{"formula": "ScTi3C4", "sg": "Cmmm, orthorhombic", "xc": "GFN1-xTB (tight binding)", "mean atomic volume [Å^3/atom]": 10.0}
{"formula": "hexagonal gallium monosulfide", "case": "+1.5% uniaxial strain along [1-100]", "xc": "PBE+D3(BJ)", "mean atomic volume [Å^3/atom]": 21.7, "experiment": "unstrained GaS (P63/mmc): volume = 21.57 Å³/atom (diffraction)"}
{"formula": "Hg2O", "sg": "Pn-3m", "xc": "PET-OMat-S (machine-learned potential)", "mean atomic volume [Å^3/atom]": 24.6}
{"formula": "Nb2AlC MAX phase", "sg": "P63/mmc", "case": "at 3 GPa", "xc": "PET-MAD-S 1.6 (machine-learned potential)", "mean atomic volume [Å^3/atom]": 14.3}